{"compound": "InAlO3", "space_group": "R3, #146", "system": "under biaxial strain of +2.25% in the (0001) plane", "method": "PBEsol", "strain energy [meV/atom]": 14.12, "mean in-plane stress (negative in compression) [GPa]": 9.307}
{"compound": "Ru11Rh", "space_group": "Pmm2, #25", "method": "rVV10", "density of states within about 0.4 eV of the Fermi energy [states/eV per atom]": 0.936}
{"compound": "TaGa3", "space_group": "I4/mmm", "system": "+1% biaxial strain in the (001) plane", "method": "PET-OMAD-S (machine-learned potential)", "remark": "without LO-TO splitting", "highest optical phonon frequency at Γ [cm-1]": 205}
{"compound": "Tl2Ti3VO9", "space_group": "C2/m, #12", "method": "r2SCAN", "maximum local spin moment [μ_B]": 1.010}
{"compound": "IrIn6Si2O8", "space_group": "Fm-3m, #225", "system": "constrained to the IrIn6Ge2O8 lattice", "method": "PBE", "remark": "doubtful", "density of states within about 0.4 eV of the Fermi energy [states/eV per atom]": 0.139}
{"compound": "barium dichloride (BaCl2)", "space_group": "Fm-3m, #225", "system": "constrained to the SrCl2 lattice", "method": "PBEsol", "Hill-averaged Poisson ratio": 0.385, "longitudinal sound velocity vl (polycrystalline) [km/s]": 4.332, "polycrystalline transverse sound velocity [km/s]": 1.877, "Debye characteristic temperature from elastic data [K]": 208.9}
{"compound": "Sr2AlSbO6", "space_group": "Fm-3m", "system": "+1.5% uniaxial strain along [110]", "method": "PBE", "remark": "doubtful", "hole effective mass (harmonic mean over directions) [m₀]": 0.968}
{"compound": "Ni2In5", "space_group": "I4/mmm, #139", "system": "P = 8 GPa", "method": "PBE", "cell volume per atom [Å³ per atom]": 18.5}
{"compound": "Na6CS", "space_group": "Pmmm, #47", "system": "P = 3 GPa", "method": "PBEsol", "cell volume per atom [Å³ per atom]": 23.4}
{"compound": "HfTa5C6", "space_group": "P-3m1, #164", "method": "PBEsol", "formation energy from the elements [eV/atom]": -0.75}
{"compound": "NbHfSiGe", "space_group": "Pmmm, #47", "system": "constrained to the NbTiSiGe lattice", "method": "PBEsol", "calculated bandgap energy [eV]": 0.00}
{"compound": "SrCaRuO4", "space_group": "I4mm, #107", "method": "PBEsol", "density of states within about 0.2 eV of the Fermi energy [states/eV per atom]": 0.461}
{"compound": "AlBN2", "space_group": "P-3m1, #164", "method": "LDA", "cell volume per atom [Å³ per atom]": 11.3}
{"compound": "Sn3STe2", "space_group": "I4/mmm, #139", "method": "PBEsol", "calculated bandgap energy [eV]": 0.00}
{"compound": "Sn4PbGe3", "space_group": "Pm, #6", "method": "PBEsol", "smallest first-neighbour distance of germanium [Å]": 2.483, "longest Ge–X distance (X = first-shell neighbor) [Å]": 2.704}
{"compound": "BST 50/50 (BaSrTi2O6)", "space_group": "Pm, #6", "method": "r2SCAN", "remark": "doubtful: it includes the strain energy of another functional's geometry", "formation energy from the elements [eV/atom]": -3.45}
{"compound": "double perovskite Cs2CuBiCl6", "space_group": "Fm-3m", "system": "at 8 GPa", "method": "SevenNet-l3i5 (machine-learned potential)", "remark": "without LO-TO splitting", "highest optical phonon frequency at Γ [cm-1]": 349}
{"compound": "LiLaGeP2", "space_group": "Pmmm, #47", "method": "PBEsol", "mass density [g/cm^3]": 4.953, "average nearest-neighbor distance [Å]": 2.600, "a-axis length [Å]": 3.946, "cell parameter along the b axis [Å]": 4.053, "lattice parameter c [Å]": 5.878, "⟨dNN⟩ (Ge site, 8-fold coordination) [Å]": 2.748}
{"compound": "α-cristobalite SiO2", "space_group": "P41212", "system": "+1% biaxial strain in the (110) plane", "method": "HSE06", "calculated lowest direct bandgap [eV]": 7.582, "expt.": "unstrained SiO2 (P42/mnm): optical gap = 8.75 eV (single crystal, 290 K, optical absorption threshold)"}
{"compound": "BaPbTiSnO6", "space_group": "F-43m, #216", "method": "PBE", "a-axis length [Å]": 8.149, "mass density [g/cm^3]": 7.452, "average nearest-neighbor distance [Å]": 2.175, "smallest first-neighbour distance of oxygen [Å]": 1.986, "longest O–X distance (X = first-shell neighbor) [Å]": 2.088}
{"compound": "Ga3B3N5As", "space_group": "Cm, #8", "method": "PBE", "electron band mass [m₀]": 0.35}
{"compound": "SiSn", "space_group": "F-43m, #216", "method": "HSE06", "calculated bandgap energy [eV]": 1.12}
{"compound": "Pb2PH", "space_group": "P3m1, #156", "method": "vdW-DF-cx", "density of states within about 0.2 eV of the Fermi energy [states/eV per atom]": 0.277, "Fermi-surface average of vF [10⁵ m/s]": 5.846}
{"compound": "Ge3Si7", "space_group": "Imm2, #44", "system": "under biaxial strain of -1.5% in the (001) plane", "method": "rVV10", "hole effective mass (harmonic mean over directions) [m₀]": 0.180}
{"compound": "CrNbTe4", "system": "sheet", "method": "PBE", "density of states within about 0.2 eV of the Fermi energy [states/eV per atom]": 0.442, "near-EF spin polarization [%]": -17.67, "maximum local spin moment [μ_B]": 2.673}
{"compound": "MgCdMnO3", "space_group": "P3m1, #156", "method": "MACE-MPA-0 (machine-learned potential)", "elastic constant C44 [GPa]": 19.41}
{"compound": "TiPd austenite", "method": "EAM (force field)", "cell volume per atom [Å³ per atom]": 16.8, "expt.": "volume = 16.08 Å³/atom (diffraction)"}
{"compound": "Hf3Si3N8", "space_group": "P-6, #174", "method": "MACE-MPA-0 (machine-learned potential)", "cell volume per atom [Å³ per atom]": 13.4}
{"compound": "Rb2CaCoF6", "space_group": "P4/mmm", "method": "r2SCAN", "maximum local spin moment [μ_B]": 2.750}
{"compound": "WSnSi", "space_group": "Cm", "method": "PET-OMAD-S (machine-learned potential)", "formation energy from the elements [eV/atom]": 0.08}
{"compound": "Cs4F2ICl", "space_group": "P4/mnc, #128", "method": "SevenNet-l3i5 (machine-learned potential)", "cell volume per atom [Å³ per atom]": 39.2}
{"compound": "Ca3PSb", "space_group": "Pmm2", "method": "PET-OMAD-S (machine-learned potential)", "formation energy from the elements [eV/atom]": -0.91}